r2SCAN meta-GGA predicts that orthorhombic LaTiO3F [Cmc2_1, #36] has a computed bandgap of 3.49 eV.

GW (G0W0 from r2SCAN) gives orthorhombic NbNS [Pmmn, #59] (start: r²SCAN) a computed bandgap of 1.02 eV.

Experimentally, CuAl0.5Ga0.5Se2 (alloy) has a band gap of 2.21 eV (single crystal, 10 K, from A exciton series, wavelength-modulated reflectivity). HSE06 hybrid DFT predicts that tetragonal Cu2GaAlSe4 (copper gallium aluminum selenide) [I-4, #82] has a computed bandgap of 1.78 eV.

evGW0 predicts that rhombohedral Na5Li3Nb8O24 (sodium lithium niobium oxide) [R3, #146] has a computed bandgap of 5.27 eV.

r2SCAN+rVV10 gives hexagonal Sc2AlN (scandium aluminum nitride) [P6_3/mmc, #194] a computed bandgap of 0.00 eV.

HSE06 hybrid DFT gives monoclinic TlTaBr6 (thallium tantalum bromide) [C2/c, #15] a computed bandgap of 2.66 eV.

HSE06 hybrid DFT gives RbAuS [Cmcm] a computed bandgap of 2.92 eV.

HSE06 hybrid DFT gives orthorhombic Rb3NbTe4 (rubidium niobium telluride) [Cmc2_1, #36] a computed bandgap of 1.83 eV.

In the lab, GeSe (P63mc) shows an optical gap of 0.5 eV (nanostructure, doped, 295 K, synchrotron FTIR absorbance). HSE06 hybrid DFT gives γ-germanium selenide a computed bandgap of 0.28 eV.

GW (G0W0 from r2SCAN) predicts that orthorhombic lead formate [Imm2, #44] (start: r²SCAN) has a computed bandgap of 6.19 eV.

r2SCAN meta-GGA gives orthorhombic Yb-Ag compound YbAg2 [Imma, #74] a computed bandgap of 0.00 eV.

r2SCAN meta-GGA gives hexagonal Pd-Au compound PdAu [P-6m2, #187] a computed bandgap of 0.00 eV.

HSE06 hybrid DFT predicts that stannite-type silver zinc tin sulfide has a computed bandgap of 1.35 eV.

Experimentally, Hg3NbF6 (phase not stated) has a band gap of 0 eV (a metal, no gap). rev-vdW-DF2 predicts that trigonal Hg3NbF6 (mercury niobium fluoride) [P-31m, #162] has a computed bandgap of 0.00 eV.

r2SCAN+rVV10 gives rhombohedral CaAl2Sb2 (calcium aluminum antimonide) [R-3m, #166] a computed bandgap of 0.09 eV.

HSE06 hybrid DFT predicts that rhombohedral barium azide [R-3m, #166] has a computed bandgap of 5.06 eV.